{"formula": "rhombohedral LiIrSe2", "sg": "R-3m", "case": "+1.5% (11-20) biaxial strain", "xc": "revPBE0", "calculated band gap [eV]": 2.44}
{"formula": "tetragonal HfTiN2O", "sg": "I4mm", "xc": "r2SCAN0", "calculated band gap [eV]": 3.12}
{"formula": "orthorhombic ordered Cd0.5Zn0.5Se", "sg": "Pmc21", "xc": "evGW@r2SCAN", "calculated band gap [eV]": 2.21, "measured": "Cd0.5Zn0.5Se (alloy, F-43m): band gap 2.1 eV (experimental value quoted from Adachi's 2009 compilation)"}
{"formula": "tetragonal BaAuGaGe2", "sg": "I-4m2", "xc": "DFT (r2SCAN)", "calculated band gap [eV]": 0.00}